Calculated properties

| Compound | Space group | System | Theory | Remark | Magnetic moment [μB per atom] | expt. |
|---|---|---|---|---|---|---|
| chromium sesquioxide | Immm | - | PBEsol+U | not the ground state | 1.20 | - |
| Bi3 I2 Nd2 O8 Sb1 | I4mm | - | HSE06 | - | 0.38 | - |
| CaMnIrGe2 | I-4m2 | (100) surface, 4.0 Å film | r2SCAN | - | 0.85 | - |
| Cs2 F6 Na1 Ti1(1 1 0) surface | Fm3̄m | 9.3 Å film | HISS | - | 0.10 | - |
| Ag3 Al3 Co2(0 1 0) surface | Cm | 5.7 Å film | HSE03 | - | 0.42 | - |
| Co1 Fe1 Ni6 | Cmcm | - | HISS | doubtful: the run may have ended in a false, metastable or unconverged electronic or spin state | 1.19 | - |
| Al2 Co1 Fe1(1 1 0) surface | Fm3̄m | 4.0 Å film | HSE06 | - | 1.00 | - |
| Co2 Pd1 Si2(1 0 0) surface | P4/mbm | 6.6 Å film | r²SCAN+rVV10 | - | 0.25 | - |
| Co4 Ir1 Rh2(1 0 0) surface | C2/m | 4.2 Å film | LDA | - | 1.22 | - |
| As4 Fe5 | Imm2 | - | r2SCAN | - | 1.36 | - |
| Fe1 Ni4 Zr1 | F4̄3m | - | r2SCAN | - | 0.69 | - |
| Mn2 Si2 Y1(1 0 0) surface | I4/mmm | 3.8 Å film | PBEsol | - | 1.07 | - |
| Mg3VRh4 | P4/mmm | (110) surface, 6.5 Å film | LDA | doubtful | 0.00 | - |
| hcp nickel | - | - | PBEsol | - | 0.58 | Ni (Fm-3m): saturation moment per atom = 0.6 μB (bulk value) |
| Ta2Fe3Ga | P63/mmc | (10-10) surface, 8.3 Å film | HSEsol | - | 1.34 | - |
| ThCr2Si2-type TbIr₂Si₂(1 0 0) surface | - | 6.1 Å film | PBEsol | - | 1.18 | - |
| Co1 Ni2 Zn1(112̄0) surface | R3̄m | 7.5 Å film | vdW-DF2 | - | 0.63 | - |
| UGeO4 | I41/a | (001) surface, 11.0 Å film | PBEsol | - | 0.33 | - |
| Mg2NdSi2 | P4/mmm | - | SOGGA | - | 0.68 | - |
| Zr5RuCo4 | P4/mmm | (110) surface, 4.5 Å film | r²SCAN+rVV10 | - | 0.03 | - |
| Gd1 Ni4 Si1 | Cmmm | - | PBEsol | - | 1.18 | saturation moment per atom = 1.2 μB (powder, 5 K, magnetisation in 50 kOe) |
| Co3 Fe2 Ni2 | R3m | - | PBEsol | - | 1.55 | - |
| Ba2NiF6 | - | (0001) film, about 9 Å thick (on the ordered crystal's own axes), with Sr for the outermost Ba | HSE06 | - | 0.22 | - |
| Fe1 Ir4 Ru1(1 1 0) surface | Pmmm | 4.4 Å film | TASK | doubtful: the cells may be in different spin or electronic states, so their differences needn't come from the stated change | 0.67 | - |